{"compound": "BABF (BaAl(BO3)F2)", "space_group": "P-62c", "experimental value": "BaAl(BO3)F2 (P63/m): volume 12.12 Å³/atom (diffraction)", "method": "DFT-r2SCAN", "volume per atom [Å3/atom]": 12}
{"compound": "antiperovskite Na3OI", "method": "DFT-r2SCAN", "volume per atom [Å3/atom]": 20}
{"compound": "Bi2FeO6", "space_group": "P321", "method": "r²SCAN+U", "volume per atom [Å3/atom]": 13}
{"compound": "ZnInGeAs3", "space_group": "Cm", "method": "r²SCAN+rVV10", "volume per atom [Å3/atom]": 24}
{"compound": "BaBS3", "space_group": "P1", "method": "r²SCAN+rVV10", "volume per atom [Å3/atom]": 25}
{"compound": "Ba6Rh2Ag", "space_group": "P-31m", "method": "DFT-r2SCAN", "volume per atom [Å3/atom]": 45}
{"compound": "Sr2RhO3", "space_group": "Immm", "method": "DFT-r2SCAN", "volume per atom [Å3/atom]": 15}
{"compound": "orthorhombic copper zinc silicon selenide", "method": "HSE06+D3", "volume per atom [Å3/atom]": 21}